Calculations on CuF2 (Cmce, #64) with HSE03 yield a maximum local spin moment of 0.839 μB. In experiments on CuF2 (monoclinic distorted rutile, P21/c), the ordered moment is 0.75 μB (for Cu, neutron powder diffraction).
Calculations on rutile VO2 (P = 2.5 GPa) with HSE yield a maximum local spin moment of 0.888 μB.
Calculations on CuSiO3 (Pmma) (+0.5% biaxial strain in the (001) plane) with r²SCAN+rVV10 (remark: not the ground state) yield a maximum local spin moment of 0.696 μB.
With N12-SX, we obtain for OsAgO4 (I-4, #82) a maximum local spin moment of 0.550 μB.
With HSE, we obtain for Mg2VTaN4 (P2/m, #10) a maximum local spin moment of 1.573 μB.
Calculations on Hf6Nb2VIn3 (Cmmm, #65) with AM05 (remark: doubtful) yield a maximum local spin moment of 0.804 μB.
With HSEsol, we obtain for Ca2AlCoO5 (P1, #1) (remark: not the ground state) a maximum local spin moment of 2.942 μB.
Calculations on FeWF6 (Fm-3m) with WC (remark: doubtful: the run may have ended in a false, metastable or unconverged electronic or spin state) yield a maximum local spin moment of 3.568 μB.
With HSE, we obtain for V3InO6 (R3, #146) a maximum local spin moment of 1.676 μB.
Calculations on stannite-type CuMn2InSe4 (I-42m) (-0.75% biaxial strain in the (001) plane) with AM05 yield a maximum local spin moment of 4.127 μB.
With v2-sregTM, we obtain for SrNi (P63/mmc) (on the lattice of BaNi) a maximum local spin moment of 0.570 μB.
With MVS, we obtain for CoVO3 (Cmcm, #63) a maximum local spin moment of 2.698 μB.
Calculations on Li2RuBr6 (R-3, #148) with optB88-vdW yield a maximum local spin moment of 1.313 μB.
With r²SCAN+rVV10, we obtain for ilmenite-type NaMnCl3 (+1.5% biaxial strain parallel to (11-20)) a maximum local spin moment of 4.585 μB.
Calculations on ordered CuSn0.5Si0.5O3 (Pmm2, #25) (under +0.75% shear between [100] and [010]) with GGA-PBEsol (remark: not the ground state; doubtful: it relaxed to a cell whose proportions differ from the given one's by over 8%) yield a maximum local spin moment of 0.608 μB, an energy relative to the unstrained structure of 0.052 meV per atom and a stress in shear of 0.185 GPa.
With r²SCAN, we obtain for Pb2FeNbO6 (Fm-3m, #225) (remark: not the ground state; doubtful: two programs disagree under PBEsol) a maximum local spin moment of 4.077 μB. As measured, PbFe0.5Nb0.5O3 (alloy, rhombohedral perovskite, R3) has an ordered moment of 0.8 μB (polycrystal, for Fe, 77 K, neutron diffraction).
Calculations on InFeB2O6 (R-3, #148) (+1% strain applied along the [11-20] axis) with HSE (remark: not the ground state) yield a maximum local spin moment of 4.246 μB, an energy relative to the unstrained structure of 0.836 meV per atom and an axial stress under uniaxial loading (tensile positive) of 2.767 GPa.
Calculations on thortveitite-type Co2As2O7 (P = 5 GPa) with TM yield a maximum local spin moment of 2.677 μB.
Calculations on AlNiF6 (R-3, #148) (cell parameters taken from CrNiF6) with r²SCAN (remark: doubtful: two programs disagree under PBEsol) yield a maximum local spin moment of 2.260 μB.
With GGA-PBEsol, we obtain for InMnVCl6 (P312, #149) (remark: doubtful) a maximum local spin moment of 4.344 μB.
With GGA-PBEsol, we obtain for RuHCl6 (C2/m, #12) (P = 2 GPa) a maximum local spin moment of 1.505 μB.
Calculations on NaTiPoTe (R-3m, #166) with HSE yield a maximum local spin moment of 0.912 μB.
With TASK, we obtain for NiPtCl6 (R-3, #148) a maximum local spin moment of 1.566 μB.
Calculations on Rb2MoOBr5 (I4mm, #107) (cell parameters taken from Cs2MoOBr5) with GGA-PBEsol yield a maximum local spin moment of 0.437 μB.